DFT results

formula; space group; system; method; remark; average volume per atom [Å^3/atom]; experiment
TiV3Sn2Ge2; P3m1; -; DFT (PBEsol); -; 17.3; -
ordered Mg0.8Hg0.2S; R-3m; -; revTPSS; -; 18.4; -
Ag2CuSnSe4; I-4; -; r2SCAN meta-GGA; -; 25.5; -
Cu2ZnGeTe4; I-4; at 6 GPa; vdW-DF2; -; 27.5; -
CuFeBr2I2; P1; +1% biaxial strain in the (010) plane; r²SCAN+rVV10; doubtful: it relaxed to a cell whose proportions differ from the given one's by over 8%; 31.5; -
BaCaAl4O8; Pm; -2.25% isotropic strain within the (100) plane; r2SCAN meta-GGA; -; 10.9; -
HgLi2AcBi2; P-3m1; -; SevenNet-0 (machine-learned potential); -; 27.9; -
CaFeSb2; P4/nmm; -; r2SCAN meta-GGA; -; 24.6; -
Cd5Mg2STe6; Cm; -; DFT (PBEsol); -; 32.4; -
HfZn3Ga3; R-3m; -0.5% biaxial strain in the (0001) plane; r2SCAN meta-GGA; -; 17.6; -
CGa4Cl6O; R3m; at 1 GPa; rVV10; -; 24.2; -
CaAuZn2Ge; I4mm; -; r2SCAN meta-GGA; -; 19.3; -
AsGaO2S; P4mm; -; r2SCAN meta-GGA; -; 14.3; -
IrRuZnGa; F-43m; -; DFT (PBEsol); -; 13.4; -
BaVAsO6; P-31c; -; MS0; -; 13.9; -
RbCaCO3F; P-6m2; -; r2SCAN meta-GGA; -; 15.0; RbCaCO3F (P-62m): volume = 15.51 Å³/atom (293 K, diffraction)
Ge7S2SeTe4; R3m; -; DFT (PBEsol); -; 23.5; -
Be2Zn2STe3; Pmm2; under 2 GPa pressure; r2SCAN meta-GGA; -; 22.5; -
Ga4As3F3; Cm; -; r2SCAN meta-GGA; -; 18.6; -
wurtzite magnesium telluride; P63mc; -; DFT-LDA; -; 32.2; volume = 33.00 Å³/atom (diffraction)
YZnIn; Imm2; -; PET-MAD-S 1.6 (machine-learned potential); -; 22.6; -
laitakarite (Bi4Se3); -; under uniaxial strain of -2.4% in the [0001] direction; r²SCAN+D3(BJ); -; 30.3; unstrained Bi4Se3 (R-3m): volume = 30.08 Å³/atom (diffraction)
Ti4NiAu3; P4/mmm; -; DFT (PBEsol); -; 15.5; -
FeCo2Ga; Fm-3m; -; SevenNet-0 (machine-learned potential); -; 11.7; volume = 11.80 Å³/atom (diffraction)
BaScB2O6; R-3; under uniaxial strain of +1% in the [1-100] direction; r2SCAN meta-GGA; -; 13.2; -
carbonyl sulphide (COS); R3m; -; SevenNet-l3i5+D3(BJ) (machine-learned potential); -; 21.0; -
Ga7AlAs2Sb6; Pm; -; r2SCAN meta-GGA; -; 27.4; -
Sc5Mn4Pd; P4/mmm; -; DFT (PBEsol); -; 16.0; -
Co3AgCu2Au2; R3m; -; DFT (PBEsol); -; 13.3; -
Ti5Al; P-62m; -; PET-MAD-S 1.6 (machine-learned potential); -; 17.0; -
NiNb; Pm-3m; -; HISS; -; 14.1; -
In8AlGaP6Bi4; C2; -; DFT (PBEsol); -; 28.8; -